DFT results

- InSc<sub>2</sub>N<sub>3</sub> in I4/mmm: DFT-LDA volume 11.4 A^3/atom
- ordered In<sub>0.75</sub>Ga<sub>0.25</sub>As<sub>0.5</sub>Sb<sub>0.5</sub> in P-4m2: DFT (PBE) volume 31.4 A^3/atom
- Sn<sub>2</sub>Ag<sub>3</sub>Cu<sub>3</sub> in P4mm, biaxially strained by -1.5% in the (001) plane: DFT (PBE) volume 17.3 A^3/atom
- PbAuYMg in F-43m, biaxially strained by -1% in the (001) plane: DFT (PBE) volume 23.5 A^3/atom
- Os<sub>3</sub>LuB<sub>2</sub> in P6/mmm, biaxially strained by -1.6% in the (10-10) plane: DFT (PBE) volume 13.0 A^3/atom; vs expt.: unstrained Os3LuB2 (P6/mmm): volume 13.16 Å³/atom (diffraction)
- YPt<sub>2</sub>AgO<sub>4</sub> in I4/mmm: MACE-MPA-0 (machine-learned potential) volume 13.5 A^3/atom
- La2SSe2 in P-6m2, -2.4% biaxial strain in the (10-10) plane: r2SCAN meta-GGA volume 34.1 A^3/atom
- rocksalt LaAs in Fm-3m: DFT (PBE) volume 29.6 A^3/atom; vs expt.: volume 29.09 Å³/atom (diffraction)
- HgCd<sub>2</sub>Te<sub>3</sub> in I-4m2, biaxially strained by -2.4% in the (001) plane: Stillinger-Weber (force field) volume 33.1 A^3/atom
- Mo<sub>2</sub>WN<sub>3</sub> in P-6m2: PET-OMat-S (machine-learned potential) volume 10.1 A^3/atom
- Fe<sub>5</sub>Mn<sub>5</sub>Si<sub>2</sub>C<sub>2</sub> in Cmcm: DFT (PBE) volume 10.3 A^3/atom
- Sc4InN5 in Immm, +1.2% uniaxial strain along [001]: r2SCAN meta-GGA volume 11.8 A^3/atom
- Ca<sub>4</sub>P<sub>2</sub>O in I4/mmm: DFT (PBE) volume 22.0 A^3/atom
- TaTiSiGe in Pmmm: DFT (PBEsol) volume 15.4 A^3/atom
- ZnNa<sub>2</sub>SiO<sub>4</sub> in Pc, biaxially strained by -2.4% in the (001) plane: DFT (PBE) volume 12.8 A^3/atom; vs expt.: unstrained ZnNa2SiO4 (Pc): volume 12.51 Å³/atom (diffraction)
- CdPbSSe in Pmm2: DFT-LDA volume 30.2 A^3/atom